DFT results

| Crystal | Space group | System | Theory | Result | lab value |
|---|---|---|---|---|---|
| ordered Si0.5Ge0.5Cl2 | #31 | (100)-plane biaxial strain: +2% | HSE06+D3 | calculated smallest direct gap 2.981 eV; energy relative to the unstrained cell 0.438 meV/atom; mean in-plane stress, positive in tension 0.206 GPa | - |
| B4PAs2Sb | #160 | +1% biaxial strain in (11-20), no Poisson relaxation | r2SCANh | calculated smallest direct gap 2.332 eV; energy relative to the unstrained cell 3.212 meV/atom; mean in-plane stress, positive in tension 3.557 GPa | - |
| ordered Ga0.75Al0.25Sb | #215 | - | CAM-B3LYP | calculated smallest direct gap 3.056 eV | - |
| VPtGa | F-43m | on the lattice of NbPtGa | DFT-HSE06 | calculated smallest direct gap 1.265 eV | - |
| Zn3CdSe3Te | #25 | - | DFT-r2SCAN | calculated smallest direct gap 1.304 eV | - |
| Li2SrGeS2Se2 | #5 | +2% biaxial strain in (001), no Poisson relaxation | DFT-HSE06 | calculated smallest direct gap 2.635 eV | - |
| Na3HF2 | #71 | uniaxially strained by +0.8% along [001] | DFT-HSE06 | calculated smallest direct gap 6.863 eV | - |
| 1T-HfSe2 | - | uniaxially strained by +0.8% along [1-100] | DFT (LDA) | calculated smallest direct gap 1.258 eV | unstrained HfSe2 (1T, P-3m1): smallest direct gap 2.02 eV (reflectivity) |